Zr3Ti3Ge2As in P-62m, hexagonal by vdW-DF3-opt2 => volume per atom 17.7 Å^3/atom
PdAuIn2 in P4/mmm, tetragonal, at 5 gigapascals by HSE06 => volume per atom 17.9 Å^3/atom
HfVAl in P4/nmm, tetragonal by PBEsol => D_calc 8.424 g/cm³, average distance from each atom to its closest neighbor 2.654 Å, a-axis length 3.688 Å, lattice parameter c 7.432 Å, mean distance d_avg of the 9 nearest atoms from the Al site 2.700 Å
MgCd3S3Se in P3m1, trigonal, biaxial ε_∥ = +1.2%, (0001) plane by TASK => calculated minimum direct band gap 2.627 eV
γ-GaSe in R3m, +1.6% uniaxial strain along [11-20], other dimensions held by PBE0 => calculated band gap E_g 2.33 eV [experiment: unstrained GaSe (R3m): band gap 2.0 eV]
Sc2NiAg in Fm-3m, cubic by PET-OMat-S (machine-learned potential) => K_0 92 GPa
Na2GeMoN4 in I-4, tetragonal by r2SCAN+rVV10 => volume per atom 14.0 Å^3/atom
PoCl in C2/m, monoclinic by r2SCAN+D3(BJ) (remark: without LO-TO splitting) => highest optical phonon frequency at Γ 256 1/cm
Bi2O2S in Pnnm, orthorhombic, [001] axis strained by +1%, remaining dimensions unchanged by HSE06 => frequency of the lowest Γ-point optical mode (negative values denote imaginary frequencies) -33.37 1/cm
Y3NiLi2Al3 in P-62m, hexagonal by r2SCAN+rVV10 => volume per atom 20.0 Å^3/atom
NbPt2 in Immm, orthorhombic, +1.6% equibiaxial strain in (001), other strain components zero by WC => DOS near E_F (about ±0.2 eV) 0.594 states/eV per atom, mean Fermi velocity ⟨v_F⟩ 5.786 10⁵ m/s
Ti in P6/mmm, hexagonal, under uniaxial strain of -1.5% in the [0001] direction by PET-MAD-S 1.6 (machine-learned potential) => frequency of the lowest Γ-point optical mode (negative values denote imaginary frequencies) 156.0 1/cm